Simulation summary

| Compound | Symmetry | Case | Theory | Remark | Result | experimental value |
|---|---|---|---|---|---|---|
| TiTaWCo | F-43m, No. 216 | - | GGA-PBEsol | - | enthalpy of formation -0.15 eV atom⁻¹ | - |
| HfZrTiRuN4 | Pm, No. 6 | superlattice with 2/2 periodicity | HSE | - | computed band-gap energy 0.00 eV | - |
| HfAuIn | F-43m, No. 216 | - | PET-MAD-S 1.6 (machine-learned potential) | - | enthalpy of formation -0.45 eV atom⁻¹ | - |
| Ti6CN2 | P-31m, No. 162 | - | GGA-PBEsol | - | DOS within ~0.4 eV of EF 0.844 states/eV per atom; spin polarisation of the electronic states near the Fermi level -0.92 %; highest Γ-point phonon frequency of the simulation cell 667.2 1/cm; maximum site-projected spin moment 0.053 μ_B | - |
| BaMg2AuCd | I4mm, No. 107 | - | HSE | - | computed band-gap energy 0.00 eV | - |
| PdAg2Au2 | Pmmn, No. 59 | superlattice with 2/2 periodicity | r²SCAN | doubtful | DOS within ~0.4 eV of EF 0.277 states/eV per atom | - |
| MoWAl10 | P321, No. 150 | superlattice with 2/2 periodicity | rSCAN | - | mean atomic volume 15.1 A^3/atom | - |
| SiSe2 | I-42d, No. 122 | - | LDA | - | enthalpy of formation -0.38 eV atom⁻¹ | SiSe2 (phase not stated): formation enthalpy = -177.6 kJ/mol (single crystal, 298.15 K, fluorine combustion calorimetry) |
| TbYCuInC | Pmmm, No. 47 | superlattice with 3/3 periodicity | r²SCAN | doubtful: it includes the strain energy of another functional's geometry | enthalpy of formation -0.35 eV atom⁻¹ | - |
| Ti2CoRhCu2 | C2/m, No. 12 | superlattice with 2/2 periodicity | r²SCAN | - | ρ_calc 8.140 g/cm^3; avg. NN distance rNN 2.500 angstrom; unit cell dimension a 12.68 angstrom; lattice constant b 3.128 angstrom; cell parameter along the c axis 7.913 angstrom; cell angle beta (conventional cell) 90.04 ° | - |
| Ti3Sb | Cmcm, No. 63 | - | WC | - | computed band-gap energy 0.00 eV | Ti3Sb (Pm-3n): band gap = 0 eV (a metal, no gap) |
| CrC | P63/mmc | - | RPA@r²SCAN | - | enthalpy of formation -0.01 eV atom⁻¹ | - |
| CsNiCl3-type CsCdBr3 | - | - | GGA-PBEsol | - | enthalpy of formation -1.40 eV atom⁻¹ | formation enthalpy = -743 kJ/mol (powder, 298.1 K, solution calorimetry) |
| CaCdGa3 | I-4m2, No. 119 | - | HISS | - | computed band-gap energy 0.00 eV | - |
| V2CrAl | P4_2/mmc, No. 131 | - | GGA-PBEsol | - | DOS within ~0.4 eV of EF 1.229 states/eV per atom | - |
| HfTaW2Si2 | Fmm2, No. 42 | - | r²SCAN | - | mean atomic volume 15.6 A^3/atom | - |
| Ir2Ni4Al2C | P4/mmm, No. 123 | - | GGA-PBEsol | - | mean atomic volume 11.6 A^3/atom | - |
| MoWB | P4/mbm, No. 127 | superlattice with 1/1 periodicity | r²SCAN | - | ρ_calc 13.18 g/cm^3; avg. NN distance rNN 2.368 angstrom; unit cell dimension a 5.546 angstrom; cell parameter along the c axis 4.760 angstrom; average nearest-neighbor distance around W (CN = 15) 2.754 angstrom; average nearest-neighbor distance around Mo (CN = 15) 2.759 angstrom | - |
| LaAuCuSn2 | P4/nmm, No. 129 | - | GGA-PBEsol | - | enthalpy of formation -0.59 eV atom⁻¹ | - |
| NbCoSi | F-43m | - | PET-OMat-S (machine-learned potential) | - | K0 204 GPa | - |
| Na2SiO3 | Cmc21 | - | SOGGA | doubtful | directionally averaged hole effective mass (harmonic mean) 3.176 m₀ | - |
| Cs2Pb2AsP | R3m, No. 160 | superlattice with 1/1 periodicity | PET-OMAD-S (machine-learned potential) | - | single-crystal elastic constant C44 14.28 GPa; Poisson's ratio (Hill) 0.256; longitudinal wave velocity of the polycrystalline aggregate 2.470 km/s; transverse sound velocity vt of the polycrystalline aggregate 1.414 km/s; Debye temperature from elastic constants 142.5 K | - |
| Hf2InN | R-3m, No. 166 | - | MS0 | - | DOS within ~0.4 eV of EF 0.357 states/eV per atom | - |
| 3R-WSe2 | - | - | GFN1-xTB (tight binding) | doubtful: it relaxed to a cell whose proportions differ from the given one's by over 8% | single-crystal elastic constant C44 17.95 GPa; Poisson's ratio (Hill) 0.206 | - |
| SrY2Se4 | P2/m | - | MS2 | - | electron effective mass m* 0.44 m₀ | - |
| Ti2TaNbBi2 | P4mm, No. 99 | superlattice with 1/1 periodicity | SevenNet-0 (machine-learned potential) | - | enthalpy of formation 0.04 eV atom⁻¹ | - |
| NbW2Al | P4/mmm, No. 123 | - | HSE | - | DOS within ~0.4 eV of EF 0.519 states/eV per atom; GH 75.94 GPa; polycrystalline Young's modulus (Hill) 205.1 GPa; single-crystal elastic constant C11 348.3 GPa; single-crystal elastic constant C12 146.8 GPa; single-crystal elastic constant C13 211.1 GPa | - |
| Cd2TaN3 | Cmc2_1, No. 36 | - | PET-OMAD-S (machine-learned potential) | - | mean atomic volume 15.1 A^3/atom | - |
| Ti2CuAl3 | P-6m2, No. 187 | - | r²SCAN | - | mean atomic volume 15.2 A^3/atom | - |
| Rb2Pt3S4 | Fmmm | - | optB88-vdW | - | directionally averaged hole effective mass (harmonic mean) 0.916 m₀ | - |
| Pd4NiCu3 | P4/mmm | - | HSE | - | DOS within ~0.4 eV of EF 0.229 states/eV per atom; spin polarisation of the electronic states near the Fermi level -23.05 %; maximum site-projected spin moment 1.469 μ_B | - |
| CsRbBr2Cl4 | P-3m1, No. 164 | superlattice with 3/3 periodicity | r²SCAN | - | mean atomic volume 32.1 A^3/atom | - |